Simulation summary

Crystal; Space group; Functional; Remark; Mean atomic volume [Å³/atom]; experiment
zinc-blende CdSe; F-43m; PBEsol; -; 28.3; CdSe (P63mc): volume = 28.05 Å³/atom (diffraction)
InScO3; R3c, #161; r2SCAN; -; 12.2; -
WSn3O8; Immm, #71; PBEsol; -; 12.3; -
TiZrSi2; Pmn2_1, #31; PET-MAD-S 1.6 (machine-learned potential); -; 16.3; -
Al2GaIn2As5; Cm, #8; PBEsol; -; 24.8; -
GaB2Al3As6; P31m; SevenNet-0 (machine-learned potential); -; 20.0; -
YS; Immm; PET-MAD-S 1.6 (machine-learned potential); -; 21.2; YS (Fm-3m): volume = 20.65 Å³/atom (diffraction)
ReSTe; R3m, #160; r²SCAN+rVV10+SOC; -; 21.1; ReSTe (F-43m): volume = 21.11 Å³/atom (296 K, diffraction)
InScF6; R-3, #148; LDA; doubtful: it relaxed to a cell whose proportions differ from the given one's by over 8%; 13.5; -
AlB2-type lutetium diboride; -; MACE-MPA-0 (machine-learned potential); -; 11.2; volume = 11.26 Å³/atom (diffraction)
In2Sc3N5; C2/m, #12; PET-MAD-S 1.6 (machine-learned potential); -; 11.8; -
Rb2N2O3Se2S; Pm; PBEsol; -; 23.8; -